Relaxed structures from a DFT study of H on O's site in HfO2 (Pca21)

They can include metastable forms and reference structures, such as a clean host or a free molecule. Learned potentials proposed many of the starting structures, and made any amorphous part.

A periodic cell (HHf32O63, charge -5), relaxed in r2SCAN with forces of up to 0.17 eV/Å left:
96
Lattice="10.4923 0 0 5.2462 -10.0601 0 5.2462 0 -10.1175" pbc="T T T"
Hf 18.582 -6.211 -10.062
Hf 15.943 -3.871 -10.1
Hf 10.699 -8.891 -10.042
Hf 15.87 -8.809 -9.962
Hf 13.24 -1.281 -9.987
Hf 8.088 -1.206 -10.008
O 11.931 -5.219 -8.923
O 17.201 -5.18 -8.873
O 14.531 -4.931 -8.893
O 9.539 -0.076 -8.872
O 19.898 -9.892 -8.789
O 9.341 -4.793 -8.849
O 6.796 -0.111 -8.8
O 12.098 -0.044 -8.808
O 14.062 -7.538 -8.682
O 11.394 -2.627 -8.678
O 11.249 -7.841 -8.283
O 8.637 -7.166 -8.279
O 6.022 -2.828 -8.328
O 8.645 -2.26 -8.267
O 13.943 -2.223 -8.295
O 16.515 -7.81 -8.241
Hf 7.738 -3.921 -7.577
Hf 18.247 -8.794 -7.53
Hf 15.415 -6.207 -7.52
Hf 12.897 -3.973 -7.484
Hf 10.449 -1.303 -7.49
Hf 5.114 -1.196 -7.539
Hf 12.921 -8.627 -7.391
Hf 10.498 -6.08 -7.421
H 10.999 -4.185 -7.082
O 9.057 -9.875 -6.283
O 14.3 -9.853 -6.315
O 6.479 -5.266 -6.338
O 9.041 -4.897 -6.303
O 14.526 -4.62 -6.336
O 6.453 -0.171 -6.272
O 11.655 -0.059 -6.316
O 12.249 -2.53 -6.073
O 14.929 -7.234 -5.81
O 7.138 -2.857 -5.791
O 9.726 -2.177 -5.773
O 7.118 -7.875 -5.713
O 9.732 -7.291 -5.731
O 4.558 -2.106 -5.71
O 12.324 -7.908 -5.582
Hf 13.163 -6.031 -5.204
Hf 10.803 -3.974 -5.155
Hf 8.038 -6.214 -5.053
Hf 5.437 -3.861 -5.057
Hf 8.056 -1.173 -5.069
Hf 13.264 -1.155 -5.053
Hf 10.639 -8.921 -4.976
Hf 15.848 -8.879 -5.048
O 14.509 -9.894 -3.764
O 6.616 -5.238 -3.826
O 9.242 -4.856 -3.812
O 14.492 -4.864 -3.804
O 11.87 -0.205 -3.781
O 9.232 -9.868 -3.731
O 11.828 -5.364 -3.708
O 6.639 -0.251 -3.729
O 11.222 -2.866 -3.283
O 3.315 -2.19 -3.301
O 8.573 -2.195 -3.266
O 11.13 -7.972 -3.157
O 5.917 -7.902 -3.25
O 8.523 -7.219 -3.234
O 5.933 -2.873 -3.236
O 13.797 -7.261 -3.124
Hf 10.306 -6.204 -2.566
Hf 7.702 -3.885 -2.588
Hf 12.902 -3.903 -2.593
Hf 7.659 -8.909 -2.503
Hf 4.991 -6.246 -2.544
Hf 5.046 -1.185 -2.482
Hf 10.29 -1.219 -2.504
Hf 12.891 -8.905 -2.436
O 6.462 -5.251 -1.322
O 11.682 -5.215 -1.251
O 3.825 -4.883 -1.272
O 9.076 -4.846 -1.292
O 14.234 -9.951 -1.202
O 8.973 -9.908 -1.217
O 1.129 -0.182 -1.24
O 6.33 -0.163 -1.176
O 7.191 -2.862 -0.857
O 7.14 -7.878 -0.76
O 9.802 -7.215 -0.824
O 4.506 -2.25 -0.791
O 4.561 -7.235 -0.688
O 1.915 -2.843 -0.726
O 9.787 -2.221 -0.723
O 12.414 -7.872 -0.644
Hf 8.074 -6.225 -0.06
Hf 5.456 -3.885 -0.057

A periodic cell (HHf32O63, charge -4, atomic moments summing to 0.8 μB), relaxed in r2SCAN with forces of up to 0.10 eV/Å left:
96
Lattice="10.4923 0 0 5.2462 -10.0601 0 5.2462 0 -10.1175" pbc="T T T"
Hf 10.687 -8.89 -10.052
Hf 18.576 -6.212 -10.064
Hf 15.921 -3.882 -10.103
Hf 15.852 -8.778 -9.977
Hf 13.24 -1.26 -9.986
Hf 8.057 -1.183 -10.037
O 11.914 -5.235 -8.919
O 17.186 -5.182 -8.895
O 14.505 -4.918 -8.882
O 9.464 -0.026 -8.887
O 19.862 -9.888 -8.799
O 9.325 -4.788 -8.845
O 6.754 -0.12 -8.812
O 12.038 -0.059 -8.816
O 14.071 -7.541 -8.721
O 11.366 -2.648 -8.615
O 11.242 -7.844 -8.275
O 8.634 -7.173 -8.279
O 5.983 -2.844 -8.319
O 8.609 -2.237 -8.28
O 13.896 -2.203 -8.25
O 16.505 -7.828 -8.226
Hf 7.708 -3.909 -7.59
Hf 10.387 -1.243 -7.555
Hf 18.246 -8.824 -7.548
Hf 15.388 -6.228 -7.506
Hf 12.893 -3.997 -7.505
Hf 5.11 -1.187 -7.541
Hf 12.926 -8.641 -7.427
Hf 10.454 -6.077 -7.449
H 10.994 -4.199 -7.072
O 9.081 -9.868 -6.286
O 14.333 -9.845 -6.327
O 6.457 -5.264 -6.345
O 9.006 -4.889 -6.306
O 14.478 -4.646 -6.296
O 6.474 -0.177 -6.285
O 11.705 -0.173 -6.312
O 15.01 -7.24 -5.75
O 7.155 -2.858 -5.786
O 12.377 -2.76 -5.848
O 9.76 -2.175 -5.798
O 7.154 -7.92 -5.723
O 9.77 -7.254 -5.725
O 4.588 -2.099 -5.704
O 12.377 -7.946 -5.579
Hf 13.244 -6.123 -5.192
Hf 10.744 -3.983 -5.17
Hf 8.018 -6.226 -5.06
Hf 5.438 -3.857 -5.058
Hf 8.066 -1.17 -5.075
Hf 10.648 -8.922 -4.992
Hf 15.893 -8.926 -5.045
Hf 13.285 -1.182 -5.047
O 14.52 -9.892 -3.769
O 11.879 -5.251 -3.811
O 6.623 -5.234 -3.825
O 9.246 -4.853 -3.823
O 14.498 -4.846 -3.796
O 11.889 -0.209 -3.776
O 9.256 -9.874 -3.739
O 6.652 -0.233 -3.737
O 5.923 -7.902 -3.254
O 3.313 -2.187 -3.258
O 8.573 -2.19 -3.269
O 11.154 -7.929 -3.189
O 8.532 -7.211 -3.245
O 5.936 -2.865 -3.234
O 11.205 -2.87 -3.223
O 13.79 -7.235 -3.141
Hf 10.324 -6.187 -2.592
Hf 7.694 -3.873 -2.583
Hf 7.668 -8.9 -2.511
Hf 5.003 -6.241 -2.545
Hf 12.918 -3.866 -2.536
Hf 5.063 -1.173 -2.477
Hf 10.288 -1.22 -2.492
Hf 12.899 -8.896 -2.446
O 6.454 -5.233 -1.318
O 11.682 -5.21 -1.29
O 3.82 -4.871 -1.263
O 9.076 -4.832 -1.297
O 8.981 -9.892 -1.229
O 14.24 -9.934 -1.204
O 1.141 -0.186 -1.237
O 6.334 -0.143 -1.188
O 9.804 -7.19 -0.858
O 7.13 -7.873 -0.768
O 7.181 -2.849 -0.835
O 4.503 -2.232 -0.774
O 4.554 -7.229 -0.698
O 1.912 -2.858 -0.71
O 9.781 -2.205 -0.692
O 12.405 -7.864 -0.648
Hf 8.07 -6.221 -0.074
Hf 5.447 -3.871 -0.044

A periodic cell (HHf32O63, charge -5), relaxed in r2SCAN with forces of up to 0.16 eV/Å left:
96
Lattice="10.4923 0 0 5.2462 -10.0601 0 5.2462 0 -10.1175" pbc="T T T"
Hf 18.57 -6.202 -10.063
Hf 15.916 -3.858 -10.086
Hf 10.661 -8.859 -10.03
Hf 15.891 -8.884 -10.012
Hf 13.209 -1.289 -10
Hf 8.082 -1.211 -10.042
O 11.91 -5.157 -8.958
O 14.568 -4.938 -8.898
O 9.315 -4.773 -8.853
O 14.657 -9.991 -8.789
O 19.866 -9.887 -8.784
O 17.194 -5.188 -8.842
O 6.737 -0.173 -8.817
O 12.065 -0.028 -8.84
O 11.369 -2.588 -8.721
O 13.904 -7.346 -8.454
O 11.259 -7.852 -8.298
O 16.486 -7.806 -8.298
O 8.613 -7.174 -8.308
O 5.997 -2.848 -8.299
O 8.631 -2.22 -8.267
O 13.894 -2.216 -8.31
Hf 15.529 -6.18 -7.566
Hf 7.756 -3.901 -7.573
Hf 12.935 -8.86 -7.529
Hf 18.222 -8.791 -7.541
Hf 5.046 -1.222 -7.546
Hf 10.539 -6.024 -7.37
Hf 12.788 -3.925 -7.434
Hf 10.438 -1.379 -7.403
H 12.595 -5.918 -7.018
O 14.47 -4.693 -6.362
O 16.84 -10.056 -6.328
O 9.015 -9.884 -6.284
O 14.256 -9.864 -6.251
O 6.48 -5.243 -6.337
O 9.039 -4.898 -6.295
O 6.411 -0.214 -6.287
O 12.133 -2.408 -6.153
O 14.931 -7.183 -5.845
O 7.109 -2.861 -5.781
O 12.318 -7.903 -5.749
O 7.092 -7.841 -5.732
O 9.702 -7.288 -5.723
O 9.666 -2.182 -5.708
O 4.476 -2.146 -5.725
Hf 13.11 -6.016 -5.155
Hf 15.801 -8.829 -5.05
Hf 10.772 -3.959 -5.146
Hf 5.395 -3.873 -5.082
Hf 10.647 -8.891 -5.016
Hf 8.032 -6.208 -5.041
Hf 8.008 -1.184 -5.028
Hf 13.224 -1.137 -5.034
O 6.58 -5.238 -3.837
O 9.215 -4.859 -3.788
O 14.467 -4.841 -3.803
O 11.848 -0.176 -3.783
O 14.491 -9.874 -3.739
O 9.224 -9.844 -3.747
O 11.789 -5.367 -3.654
O 6.62 -0.218 -3.74
O 5.909 -2.862 -3.272
O 11.208 -2.823 -3.268
O 3.294 -2.149 -3.28
O 5.906 -7.882 -3.241
O 11.128 -7.949 -3.19
O 8.507 -7.211 -3.207
O 13.777 -7.242 -3.206
O 8.541 -2.18 -3.232
Hf 4.978 -6.218 -2.559
Hf 7.676 -3.894 -2.591
Hf 12.868 -3.886 -2.609
Hf 7.64 -8.899 -2.495
Hf 12.901 -8.886 -2.457
Hf 10.278 -6.209 -2.518
Hf 5.028 -1.18 -2.516
Hf 10.269 -1.196 -2.491
O 6.434 -5.25 -1.336
O 3.802 -4.871 -1.281
O 9.043 -4.85 -1.275
O 8.993 -9.892 -1.215
O 14.217 -9.935 -1.194
O 11.656 -5.203 -1.219
O 1.125 -0.167 -1.236
O 6.337 -0.177 -1.206
O 7.164 -2.864 -0.879
O 4.491 -2.219 -0.795
O 7.142 -7.885 -0.724
O 12.401 -7.857 -0.689
O 4.534 -7.231 -0.727
O 9.78 -7.236 -0.742
O 1.9 -2.832 -0.712
O 9.769 -2.208 -0.709
Hf 5.435 -3.876 -0.062
Hf 8.043 -6.209 -0.006

A periodic cell (HHf32O63, charge -5), relaxed in r2SCAN with forces of up to 0.12 eV/Å left:
96
Lattice="10.4923 0 0 5.2462 -10.0601 0 5.2462 0 -10.1175" pbc="T T T"
Hf 10.689 -8.882 -10.053
Hf 18.567 -6.2 -10.079
Hf 15.92 -3.873 -10.097
Hf 15.866 -8.808 -9.971
Hf 13.233 -1.278 -9.99
Hf 8.087 -1.193 -10.014
O 11.912 -5.229 -8.943
O 17.185 -5.181 -8.881
O 14.525 -4.94 -8.903
O 9.312 -4.764 -8.874
O 9.524 -0.065 -8.865
O 19.89 -9.883 -8.796
O 6.785 -0.114 -8.808
O 12.092 -0.024 -8.834
O 14.048 -7.526 -8.679
O 11.391 -2.623 -8.684
O 11.247 -7.844 -8.298
O 16.511 -7.803 -8.251
O 8.628 -7.155 -8.306
O 6.002 -2.834 -8.324
O 8.629 -2.244 -8.26
O 13.913 -2.208 -8.29
Hf 7.728 -3.916 -7.59
Hf 18.245 -8.791 -7.548
Hf 15.414 -6.199 -7.524
Hf 10.459 -6.056 -7.469
Hf 12.843 -3.974 -7.463
Hf 10.428 -1.33 -7.48
Hf 5.095 -1.198 -7.545
Hf 12.909 -8.658 -7.42
O 9.057 -9.865 -6.292
O 14.303 -9.853 -6.313
O 6.478 -5.264 -6.349
O 9.035 -4.884 -6.319
O 14.516 -4.631 -6.33
O 6.449 -0.18 -6.285
O 11.662 -0.076 -6.331
H 11.743 -5.321 -6.224
O 12.275 -2.557 -6.019
O 14.96 -7.229 -5.799
O 7.142 -2.856 -5.792
O 7.124 -7.88 -5.726
O 9.732 -7.281 -5.744
O 9.728 -2.172 -5.749
O 4.558 -2.099 -5.714
O 12.346 -7.935 -5.596
Hf 13.217 -6.077 -5.163
Hf 10.792 -3.981 -5.213
Hf 15.858 -8.89 -5.054
Hf 8.035 -6.211 -5.065
Hf 5.433 -3.854 -5.071
Hf 8.047 -1.167 -5.066
Hf 13.262 -1.138 -5.058
Hf 10.639 -8.91 -4.995
O 14.509 -9.884 -3.765
O 6.605 -5.236 -3.838
O 9.227 -4.855 -3.823
O 14.489 -4.833 -3.799
O 11.873 -0.189 -3.787
O 9.243 -9.86 -3.735
O 11.845 -5.298 -3.728
O 6.639 -0.235 -3.735
O 5.916 -7.894 -3.254
O 11.231 -2.84 -3.261
O 3.309 -2.183 -3.299
O 8.566 -2.183 -3.261
O 11.142 -7.938 -3.187
O 8.524 -7.214 -3.244
O 13.795 -7.242 -3.17
O 5.932 -2.861 -3.25
Hf 4.998 -6.232 -2.555
Hf 10.309 -6.186 -2.581
Hf 7.697 -3.881 -2.601
Hf 12.902 -3.865 -2.559
Hf 7.659 -8.897 -2.507
Hf 12.894 -8.894 -2.45
Hf 5.05 -1.177 -2.49
Hf 10.285 -1.215 -2.502
O 6.457 -5.242 -1.335
O 11.674 -5.202 -1.259
O 3.818 -4.877 -1.281
O 9.071 -4.836 -1.3
O 8.974 -9.898 -1.22
O 14.227 -9.938 -1.206
O 1.13 -0.179 -1.243
O 6.325 -0.148 -1.194
O 7.185 -2.855 -0.868
O 7.134 -7.872 -0.767
O 9.801 -7.209 -0.84
O 4.501 -2.243 -0.798
O 12.407 -7.858 -0.669
O 4.55 -7.229 -0.714
O 1.918 -2.847 -0.71
O 9.786 -2.21 -0.715
Hf 8.07 -6.218 -0.064
Hf 5.459 -3.878 -0.059

A periodic cell (HHf32O63, charge -1), relaxed in r2SCAN:
96
Lattice="10.4923 0 0 5.2462 -10.0601 0 5.2462 0 -10.1175" pbc="T T T"
Hf 10.661 -8.871 -10.071
Hf 15.894 -8.859 -10.108
Hf 13.283 -6.196 -10.109
Hf 18.555 -6.202 -10.09
Hf 8.018 -1.183 -10.115
Hf 13.256 -1.206 -10.064
O 14.532 -9.879 -8.866
O 11.87 -5.192 -8.866
O 17.145 -5.208 -8.882
O 14.522 -4.875 -8.859
O 11.915 -0.126 -8.853
O 19.778 -9.88 -8.836
O 9.278 -4.794 -8.84
O 6.661 -0.182 -8.847
O 13.858 -7.258 -8.372
O 11.213 -2.754 -8.419
O 11.216 -7.875 -8.28
O 16.459 -7.852 -8.307
O 8.6 -7.17 -8.281
O 5.936 -2.863 -8.314
O 8.554 -2.16 -8.305
O 13.787 -2.182 -8.266
Hf 12.924 -8.875 -7.575
Hf 18.21 -8.852 -7.59
Hf 15.554 -6.187 -7.599
Hf 7.686 -3.853 -7.597
Hf 5.045 -1.197 -7.576
Hf 10.319 -1.151 -7.614
Hf 10.401 -6.09 -7.5
Hf 12.829 -3.911 -7.48
H 12.315 -5.915 -6.725
O 14.33 -9.851 -6.329
O 9.08 -9.842 -6.312
O 6.442 -5.219 -6.342
O 9.022 -4.833 -6.295
O 14.345 -4.789 -6.279
O 6.442 -0.216 -6.322
O 11.705 -0.195 -6.327
O 7.181 -7.896 -5.77
O 15.052 -7.21 -5.798
O 7.146 -2.852 -5.778
O 4.527 -2.151 -5.755
O 9.756 -2.131 -5.819
O 12.454 -8.006 -5.671
O 9.874 -7.126 -5.714
O 12.38 -2.878 -5.723
Hf 15.909 -8.908 -5.056
Hf 13.337 -6.254 -5.061
Hf 8.026 -6.205 -5.051
Hf 5.403 -3.857 -5.06
Hf 10.568 -3.818 -5.112
Hf 8.021 -1.151 -5.069
Hf 13.278 -1.17 -5.054
Hf 10.667 -8.892 -5.04
O 11.878 -5.229 -3.946
O 9.269 -9.88 -3.788
O 14.523 -9.879 -3.792
O 6.641 -5.221 -3.809
O 14.52 -4.862 -3.781
O 9.246 -4.848 -3.788
O 6.644 -0.201 -3.78
O 11.894 -0.191 -3.79
O 5.938 -7.885 -3.261
O 8.553 -7.214 -3.252
O 3.312 -2.183 -3.251
O 8.564 -2.18 -3.272
O 11.182 -7.903 -3.216
O 13.821 -7.224 -3.218
O 5.929 -2.862 -3.247
O 11.182 -2.858 -3.209
Hf 10.302 -6.204 -2.56
Hf 12.904 -3.872 -2.573
Hf 7.675 -8.887 -2.516
Hf 12.929 -8.899 -2.501
Hf 5.063 -6.207 -2.514
Hf 7.682 -3.856 -2.541
Hf 5.054 -1.177 -2.517
Hf 10.296 -1.186 -2.504
O 9.041 -9.872 -1.264
O 6.445 -5.215 -1.272
O 11.685 -5.221 -1.326
O 3.81 -4.843 -1.266
O 9.062 -4.836 -1.268
O 1.176 -0.18 -1.254
O 6.409 -0.172 -1.252
O 14.284 -9.892 -1.242
O 9.776 -7.193 -0.753
O 7.148 -2.843 -0.763
O 7.147 -7.878 -0.725
O 12.411 -7.875 -0.699
O 4.541 -7.204 -0.71
O 1.901 -2.868 -0.724
O 4.511 -2.168 -0.732
O 9.765 -2.18 -0.698
Hf 10.647 -3.872 -0.012
Hf 5.405 -3.842 -0.008

A periodic cell (HHf32O63, charge -2, atomic moments summing to 0.7 μB), relaxed in r2SCAN with forces of up to 0.17 eV/Å left:
96
Lattice="10.4923 0 0 5.2462 -10.0601 0 5.2462 0 -10.1175" pbc="T T T"
Hf 10.671 -8.872 -10.054
Hf 15.923 -8.868 -10.094
Hf 13.295 -6.201 -10.115
Hf 18.59 -6.218 -10.06
Hf 15.914 -3.875 -10.109
Hf 8.046 -1.183 -10.105
Hf 13.256 -1.231 -10.044
O 14.566 -9.889 -8.851
O 11.928 -5.185 -8.879
O 17.183 -5.211 -8.861
O 14.554 -4.882 -8.869
O 19.812 -9.893 -8.823
O 9.319 -4.785 -8.824
O 6.691 -0.185 -8.836
O 11.965 -0.094 -8.846
O 11.304 -2.649 -8.552
O 13.861 -7.245 -8.362
O 11.227 -7.879 -8.267
O 16.475 -7.851 -8.302
O 8.626 -7.193 -8.287
O 5.971 -2.868 -8.3
O 8.587 -2.177 -8.309
O 13.855 -2.194 -8.269
Hf 12.929 -8.858 -7.564
Hf 18.239 -8.849 -7.576
Hf 15.569 -6.195 -7.588
Hf 7.723 -3.873 -7.583
Hf 5.079 -1.203 -7.563
Hf 10.331 -1.172 -7.588
Hf 12.854 -3.9 -7.519
Hf 10.464 -6.073 -7.403
H 10.992 -4.199 -7.018
O 9.079 -9.879 -6.305
O 14.33 -9.856 -6.311
O 6.45 -5.238 -6.332
O 8.992 -4.883 -6.273
O 14.378 -4.786 -6.32
O 6.466 -0.213 -6.309
O 11.706 -0.208 -6.316
O 7.152 -7.913 -5.764
O 15.023 -7.215 -5.808
O 7.153 -2.866 -5.776
O 9.766 -2.177 -5.829
O 12.406 -7.925 -5.731
O 9.779 -7.239 -5.698
O 12.407 -2.898 -5.738
O 4.547 -2.156 -5.74
Hf 15.896 -8.903 -5.057
Hf 13.272 -6.174 -5.122
Hf 5.414 -3.872 -5.067
Hf 10.66 -3.945 -5.114
Hf 8.061 -1.19 -5.062
Hf 10.672 -8.913 -5.033
Hf 8.025 -6.242 -5.034
Hf 13.281 -1.187 -5.045
O 9.271 -9.886 -3.781
O 14.537 -9.89 -3.778
O 6.634 -5.234 -3.809
O 11.904 -5.236 -3.823
O 9.265 -4.874 -3.784
O 14.511 -4.845 -3.795
O 6.669 -0.209 -3.775
O 11.9 -0.2 -3.784
O 5.946 -7.892 -3.259
O 5.943 -2.87 -3.253
O 8.582 -2.196 -3.267
O 11.184 -7.919 -3.208
O 8.554 -7.217 -3.208
O 13.814 -7.23 -3.213
O 11.197 -2.872 -3.205
O 3.32 -2.179 -3.244
Hf 7.698 -3.878 -2.556
Hf 7.678 -8.901 -2.506
Hf 12.948 -8.898 -2.493
Hf 5.04 -6.219 -2.537
Hf 10.325 -6.212 -2.532
Hf 12.921 -3.869 -2.536
Hf 5.074 -1.186 -2.52
Hf 10.308 -1.205 -2.498
O 9.058 -9.878 -1.255
O 6.453 -5.238 -1.285
O 11.697 -5.223 -1.275
O 3.827 -4.861 -1.259
O 9.077 -4.843 -1.27
O 14.285 -9.914 -1.228
O 1.185 -0.189 -1.244
O 6.415 -0.188 -1.238
O 7.177 -2.857 -0.806
O 4.518 -2.192 -0.757
O 7.166 -7.897 -0.708
O 12.425 -7.876 -0.696
O 4.555 -7.224 -0.723
O 9.797 -7.201 -0.73
O 1.919 -2.862 -0.707
O 9.784 -2.191 -0.69
Hf 5.431 -3.855 -0.022

A periodic cell (HHf64O127, charge -5), relaxed in r2SCAN:
192
Lattice="0 10.0601 10.1175 0 10.0601 -10.1175 -10.4923 10.0601 0" pbc="T T T"
O -3.8 14.899 -8.853
O -6.417 15.288 -8.864
O -1.147 10.252 -8.842
O -1.879 12.917 -8.303
O -7.13 17.913 -8.291
Hf -0.115 8.932 -7.571
Hf -2.749 11.269 -7.58
Hf -5.385 13.931 -7.6
Hf -8.019 16.278 -7.583
O -1.417 10.237 -6.313
O -4.045 14.918 -6.33
O -1.462 15.22 -6.29
O -6.645 15.294 -6.343
O -9.279 19.967 -6.286
O -0.691 7.904 -5.782
O -3.335 12.242 -5.794
O -5.94 12.926 -5.794
O -8.569 17.287 -5.784
O -3.337 17.283 -5.799
O -5.953 17.953 -5.779
O -0.727 12.85 -5.719
O -8.617 22.265 -5.539
Hf -2.451 8.893 -5.052
Hf -5.06 11.236 -5.062
Hf -7.681 13.942 -5.072
Hf -10.32 16.282 -5.061
Hf -5.049 16.291 -5.069
Hf -7.69 18.993 -5.079
Hf -2.423 13.897 -5.028
Hf -10.333 21.28 -4.97
O -1.198 5.213 -3.799
O -3.835 9.872 -3.779
O -1.24 10.219 -3.754
O -6.443 10.302 -3.772
O -9.072 14.911 -3.829
O -3.827 14.919 -3.813
O -6.442 15.3 -3.832
O -1.228 15.268 -3.774
O -9.071 19.88 -3.753
O -3.823 19.939 -3.783
O -6.448 20.312 -3.795
O -9.153 24.8 -3.692
O -1.911 7.86 -3.281
O -4.514 12.259 -3.294
O -7.161 12.942 -3.29
O -9.791 17.262 -3.274
O -4.519 17.276 -3.256
O -7.135 17.943 -3.293
O -1.932 12.893 -3.21
O -1.906 17.962 -3.23
O -9.857 22.197 -3.109
O -7.154 22.958 -3.125
Hf -5.394 13.939 -2.582
Hf -8.027 16.278 -2.579
Hf -0.172 3.855 -2.528
Hf -2.794 6.207 -2.504
Hf -5.439 8.901 -2.498
Hf -0.166 8.876 -2.501
Hf -2.828 11.221 -2.472
Hf -8.03 11.252 -2.529
Hf -0.178 13.915 -2.515
Hf -2.759 16.26 -2.543
Hf -5.429 18.947 -2.513
Hf -8.051 21.302 -2.487
O -1.413 5.19 -1.27
O -6.72 10.247 -1.257
O -9.264 14.907 -1.318
O -4.026 14.92 -1.29
O -6.64 15.294 -1.313
O -4.048 19.942 -1.259
O -4.097 9.926 -1.226
O -1.441 10.243 -1.221
O -1.401 15.288 -1.247
O -9.327 19.919 -1.215
O -6.687 20.27 -1.234
O -9.276 24.964 -1.23
O -5.922 12.919 -0.885
O -8.544 17.275 -0.856
O -0.732 7.842 -0.784
O -8.584 12.275 -0.784
O -0.685 2.843 -0.734
O -3.314 7.224 -0.713
O -5.951 7.865 -0.744
O -3.327 12.264 -0.697
O -0.69 12.922 -0.662
O -3.308 17.276 -0.727
O -5.932 17.929 -0.727
O -0.688 17.943 -0.735
O -8.547 22.295 -0.674
O -3.308 22.301 -0.71
O -5.922 22.982 -0.672
O -8.564 27.346 -0.732
Hf -7.652 13.928 -0.058
Hf -5.061 6.207 -0.021
Hf -2.429 13.924 0.013
Hf -10.276 16.26 -0.024
Hf -5.056 16.255 0.012
Hf -2.425 18.943 0.011
Hf -10.291 21.292 0.046
Hf -5.064 21.285 0.021
Hf -7.681 23.996 -0.01
Hf -10.271 26.349 -0.005
Hf -2.389 3.835 0.054
Hf -7.683 8.906 0.052
Hf -2.412 8.882 0.062
Hf -10.254 11.261 0.051
Hf -5.122 11.341 0.112
Hf -7.72 18.858 0.099
O -6.274 10.058 1.197
O -9.046 14.917 1.198
O -3.782 14.948 1.233
O -6.442 15.201 1.215
O -1.169 5.273 1.273
O -8.999 9.948 1.304
O -3.715 9.911 1.301
O -1.096 10.207 1.319
O -1.167 15.295 1.273
O -8.957 20.042 1.281
O -3.769 19.957 1.267
O -6.385 20.308 1.297
O -9.041 24.993 1.272
O -6.899 12.617 1.412
O -9.628 17.492 1.472
O -4.487 7.21 1.781
O -1.852 7.866 1.829
O -9.73 12.296 1.829
O -1.879 12.93 1.822
O -4.488 17.282 1.793
O -7.062 17.905 1.807
O -1.872 17.951 1.804
O -4.519 22.302 1.817
O -9.753 22.353 1.819
O -7.14 23.016 1.817
O -9.752 27.366 1.799
O -4.455 12.268 1.861
Hf -2.735 6.176 2.532
Hf -5.358 8.869 2.541
Hf -0.146 13.945 2.527
Hf -2.774 16.262 2.515
Hf -0.059 8.791 2.633
Hf -2.743 11.247 2.565
Hf -5.548 13.909 2.59
Hf -5.409 18.924 2.551
Hf -8.01 21.345 2.553
Hf -8.048 11.55 2.734
Hf -10.489 14.051 2.705
Hf -8.085 16.157 2.654
H -9.978 15.929 3.054
O -4.02 9.883 3.81
O -6.645 10.259 3.766
O -1.409 10.278 3.843
O -3.966 14.864 3.784
O -1.387 15.313 3.796
O -6.434 15.488 3.774
O -4.023 19.943 3.802
O -9.308 20.092 3.784
O -6.657 20.34 3.81
O -9.275 24.995 3.785
O -8.726 17.608 4.049
O -0.748 7.884 4.333
O -6.013 12.877 4.304
O -0.706 12.949 4.327
O -3.318 17.276 4.316
O -8.577 22.36 4.349
O -3.317 12.232 4.382
O -5.917 18.017 4.397
Hf -7.785 14.091 4.939
Hf -10.162 16.157 4.987
Hf -2.415 8.878 5.065
Hf -5.072 11.238 5.064
Hf -2.453 13.939 5.05
Hf -5.035 16.271 5.067
Hf -7.684 18.971 5.064
Hf -10.336 21.33 5.069
O -1.185 10.251 6.348
O -3.819 14.919 6.32
O -6.449 15.273 6.315
O -9.067 19.956 6.322
O -9.741 17.275 6.824
O -7.151 17.966 6.83
O -4.532 12.239 6.871
O -1.911 12.909 6.86
O -4.526 17.281 6.906
O -9.781 22.316 6.856
Hf -8.061 16.227 7.499
Hf -0.139 8.872 7.586
Hf -2.786 11.233 7.603
Hf -5.458 13.905 7.589
O -4.038 14.914 8.85
O -6.656 15.274 8.844
O -1.424 10.241 8.867
O -9.303 19.953 8.866
